At the GLLB-SC level, ordered Sn0.5Si0.5C [P3m1] shows a theoretical band gap of 2.3 eV. According to HSE06@PBE, a (110) film of SrF2 (about 8 Å thick, with Ba for the outermost Sr) has a theoretical band gap of 7.2 eV. At the DFT (PBE) level, Ag2CuAl2 [C2/m] shows a theoretical band gap of 0.0 eV. According to DFT-LDA, the (010) surface of Ga [Cmce] (11.5 Å film) has a theoretical band gap of 0.0 eV. Experimentally, bulk Ga (Cmce) has a band gap of 0 eV (a metal, no gap). According to DFT (PBEsol), the (001) face of open-framework Si (Si24) (H-passivated thin film, t = 12.7 Å) has a theoretical band gap of 0.5 eV. When bulk Si (open-framework Si24, Cmcm) is measured, the band gap is 1.3 eV (quasidirect). At the PBE+D3(BJ) level, ZrMoS4 [Cm] shows a theoretical band gap of 0.0 eV. According to HSE06 hybrid DFT, the (11-20) face of ordered Sr0.5Ca0.5S0.5Te0.5 [R3m] (film thickness 11.0 Å) has a theoretical band gap of 2.4 eV. At the DFT-LDA level, the (010) face of TiGeSi [Imm2] (film thickness 7.0 Å) shows a theoretical band gap of 0.0 eV.